hexagonal RbAg$_{5}$ (P6/mmm, hexagonal)
functional: HSE06
remark: doubtful: it includes the strain energy of another functional's geometry
ΔH$_{f}$: 0.05 eV atom⁻¹

trigonal K$_{2}$SnSTe$_{2}$ (P3m1, trigonal)
functional: r2SCAN
remark: without LO-TO splitting
top zone-centre optical mode: 222 cm⁻¹

cubic Cs$_{2}$KCuF$_{6}$ (Fm-3m, cubic), under biaxial strain of -0.8% in the (111) plane
functional: AK13
maximum local spin moment: 1.121 μB

rhombohedral YPdGe$_{2}$ (R-3m, rhombohedral)
functional: rSCAN
mean density of states in a window of roughly ±0.2 eV centred on E$_{F}$: 0.332 states/eV per atom
mean magnitude of the group velocity on the Fermi surface: 6.197 10⁵ m/s

Fr2AsCl5 (I4mm), +1.5% biaxial strain in the (001) plane
functional: PBEsol
min. optical phonon freq. at Γ (imag. as negative): 27.26 cm⁻¹
average electronic part of the relative permittivity: 2.963
orientationally averaged refractive index in the long-wavelength limit: 1.722
Δn (n$_{e}$ − n$_{o}$): -0.127

tetragonal Rh$_{2}$ZnSi$_{2}$ (P4/mbm, tetragonal)
functional: HISS
remark: doubtful: it relaxed to a cell whose proportions differ from the given one's by over 8%
atomic volume: 13.3 A^3/atom

antifluorite Li$_{2}$O, uniaxial [001] strain of +3%
functional: rigid-ion Morse (force field)
atomic volume: 8.3 A^3/atom
measured: unstrained Li2O (Fm-3m): volume 8.23 Å³/atom (diffraction)

monoclinic Sr$_{3}$AgPd$_{2}$Zn$_{3}$Ga$_{3}$ (Cm, monoclinic)
functional: vdW-DF2
ΔH$_{f}$: -0.49 eV atom⁻¹

antiperovskite Sr$_{3}$SnO (Pm-3m, cubic)
functional: optB88-vdW
remark: doubtful: the differences between the cells may be largely numerical noise or rounding; without LO-TO splitting
top zone-centre optical mode: 200 cm⁻¹

Pb3GeSe4 (R-3m)
functional: PBEsol
ΔH$_{f}$: -0.45 eV atom⁻¹

orthorhombic Li$_{3}$TaSe$_{2}$Te$_{2}$ (Cmm2, orthorhombic), uniaxial [010] strain of +1.5%
functional: r2SCAN
low-frequency dielectric constant: 4.5

tetragonal Pt$_{4}$Zn$_{3}$Al (I4/mmm, tetragonal)
functional: PBEsol
K$_{0}$: 204 GPa

trigonal ZrTa$_{2}$Rh$_{9}$ (P-3m1, trigonal)
functional: HSE06
remark: without LO-TO splitting
top zone-centre optical mode: 263 cm⁻¹

H2InCl5 (P1)
functional: r2SCAN+D3(BJ)
mass density: 2.545 g/cm^3
mean nearest-neighbour distance: 1.769 Å
unit-cell parameter a: 5.180 Å
lattice parameter b: 6.489 Å
unit-cell edge length c: 6.686 Å
mean distance d$_{avg}$ of the 4 nearest atoms from the In site: 2.401 Å

chalcopyrite MgSiAs$_{2}$
functional: HSE06
theoretical band-gap energy: 1.84 eV
measured: band gap 1.83 eV

bromellite (BeO), +2% strain along [11-20], no Poisson relaxation
functional: DD-r2SCANH
theoretical band-gap energy: 11.23 eV
measured: unstrained BeO (P63mc): band gap 10.6 eV

Sr4Mg2SbAs3 (Cm)
functional: r2SCAN
low-frequency dielectric constant: 14.2

orthorhombic SrZnO$_{2}$ (Pnma, orthorhombic), under 4 GPa pressure
functional: r2SCAN
remark: without LO-TO splitting
top zone-centre optical mode: 668 cm⁻¹

tetragonal Cu$_{4}$PtAl$_{5}$ (P4/mmm, tetragonal), in the Ir$_{4}$PtAl$_{5}$ lattice
functional: HSE06
mean density of states in a window of roughly ±0.2 eV centred on E$_{F}$: 0.236 states/eV per atom

3C-SiC (F-43m)
functional: PBEsol
polycrystalline longitudinal sound velocity: 12.10 km s⁻¹
transverse elastic wave velocity in the polycrystal: 7.629 km s⁻¹
Debye temperature Θ$_{D}$ from the average sound velocity: 1147 K
measured: longitudinal speed of sound 11.2 km/s (cubic), Debye temperature 1200 K (3C, quoted as acoustic-phonon Debye temperature, approximate); SiC (phase not stated): transverse speed of sound 7.8 km/s (ceramic, armour-grade tile, density 3.154 g/cm3, ultrasonic)

tetragonal CdGeBi$_{2}$ (I-42d, tetragonal)
functional: PBEsol
remark: without LO-TO splitting
top zone-centre optical mode: 183 cm⁻¹

ZrGeS3Se (Cmc21, No. 36)
functional: PET-OMat-S+D3(BJ) (machine-learned potential)
atomic volume: 21.6 A^3/atom

monoclinic Ag$_{2}$Bi$_{2}$S$_{3}$Se (C2, monoclinic)
functional: GW (G0W0 from HSE06)
theoretical band-gap energy: 1.22 eV

hexagonal CdS, shear strain of +0.75% between the [0001] and [1-100] directions
functional: HSE06
theoretical band-gap energy: 1.99 eV
measured: unstrained CdS (hexagonal, P63mc): band gap 2.42 eV

trigonal Pb$_{5}$Ge$_{4}$Si$_{3}$ (P3m1, trigonal)
functional: vdW-DF-cx
mean density of states in a window of roughly ±0.4 eV centred on E$_{F}$: 0.299 states/eV per atom

rhombohedral GaAlSb$_{2}$ (R3m, rhombohedral)
functional: SCAN+rVV10
theoretical band-gap energy: 0.55 eV

trigonal ZrSn$_{2}$S$_{3}$Se$_{3}$ (P3m1, trigonal), (0001)-plane biaxial strain: +1%, cell clamped out of plane
functional: r2SCAN+D3(BJ)
mean nearest-neighbour distance: 2.642 Å
d$_{min}$(Se–first shell): 2.695 Å
maximum distance from Se to its first-shell neighbors: 2.700 Å

hexagonal Mo$_{3}$Rh$_{2}$Co (P-6m2, hexagonal)
functional: r2SCAN
net magnetic moment μ: 0.17 μB/atom

rhombohedral ScZn$_{2}$SbO$_{6}$ (R3, rhombohedral)
functional: PBEsol+U
remark: doubtful
hole eff. mass (directional harmonic avg.): 3.056 m₀

RbK3Ag4Se4 (I4mm)
functional: PBEsol
atomic volume: 25.6 A^3/atom

CsMg4PAs2 (P4/mmm)
functional: GW (G0W0 from HSE06)
theoretical lowest direct band-gap energy E$_{dir}$: 2.255 eV

monoclinic RbKCaSnO$_{4}$ (P2/m, monoclinic), under biaxial strain of +3% in the (001) plane
functional: r2SCAN
atomic volume: 16.0 A^3/atom